Computed values

GeSiO₄ [No. 20], (001) plane strained biaxially by +3% | DFT-HSE06 | calculated direct band gap: 6.240 eV
Ba2TiPbO6 [P4/mmm] | SCAN | calculated direct band gap: 1.527 eV
h-BN-type magnesium monoxide, +2.25% strain applied along the [0001] axis | GW (G0W0 from PBE) | calculated direct band gap: 5.326 eV; vs expt.: unstrained MgO (magnesia, Fm-3m): band gap 7.8 eV
CaPbTi₂O₆ [No. 123] | DFT (LDA) | calculated direct band gap: 1.919 eV
Mg₂CdZnO₄ [No. 156], +2.25% [1-100]/[0001] shear strain | DFT-PBEsol | calculated direct band gap: 0.911 eV
Pb₂ZrTiO₆ (lead zirconate titanate 50/50) [No. 25], +3.6% (001) biaxial strain, out-of-plane dimension fixed | DFT-PBEsol | calculated direct band gap: 2.231 eV
TiSiO₄ (titanium orthosilicate) [No. 65], +1% (001) biaxial strain, out-of-plane dimension fixed | DFT-HSE06 | calculated direct band gap: 2.664 eV
Ga3Se2S, sheet, +1.5% biaxial strain in its plane | HSE06@PBE | calculated direct band gap: 2.495 eV
BaMg2P2 [P-3m1] | DFT-HSE06 | calculated direct band gap: 2.499 eV
In₄P₃As [No. 8] | PBE+D3(BJ) | calculated direct band gap: 0.370 eV
MgCdZn2O4 [P3m1], +1% uniaxial strain along [11-20] | DFT-PBE | calculated direct band gap: 0.576 eV
CdInAlO4 [Imma] | DFT-PBE | calculated direct band gap: 1.391 eV
zavaritskite (bismuthyl fluoride) | HSE06@PBE | calculated direct band gap: 4.568 eV; vs expt.: band gap 3.6 eV (matlockite (PbFCl) type)
NaNbO₃ (sodium metaniobate) [No. 160], (11-20) plane strained biaxially by +1.2% | DFT-PBE | calculated direct band gap: 3.355 eV; vs expt.: unstrained NaNbO3 (Pbcm): smallest direct gap 4.45 eV (295 K, spectroscopic ellipsometry)
CsNiCl3-type cesium cadmium tribromide, -0.5% strain applied along the [0001] axis | PBE0 | calculated direct band gap: 4.674 eV; vs expt.: unstrained CsCdBr3 (P63/mmc): optical gap 4.1 eV (experimental value quoted from earlier work)
HfSiO₄ (hafnium(IV) silicate) [No. 113], 2.5 GPa | PBE0@PBE | calculated direct band gap: 5.869 eV
LaPbPI2 [P-6m2] | DFT-HSE06 | calculated direct band gap: 0.617 eV
Hf₂ZrSSe₅ [No. 156] | GW (G0W0 from PBE) | calculated direct band gap: 1.764 eV
TaSbSe₅ [No. 6] | PBE0 | calculated direct band gap: 0.301 eV
AlSbO₄ (aluminium antimonate) [No. 4], 1.5 GPa | HSE06@PBE | calculated direct band gap: 4.594 eV
Cd₂SnMgO₄ [No. 25], (001) plane strained biaxially by -1.6% | PBE0@PBE | calculated direct band gap: 3.208 eV
CdCl₂ (cadmium dichloride), atomically thin sheet, both in-plane lattice constants changed by -1% | DFT-HSE06 | calculated direct band gap: 5.545 eV
CdHgBe₂S₄ [No. 156], +0.75% strain applied along the [0001] axis | WC | calculated direct band gap: 0.779 eV
HfZrSe₂Te₂, atomically thin sheet, both in-plane lattice constants changed by +3.6% | revPBE | calculated direct band gap: 0.278 eV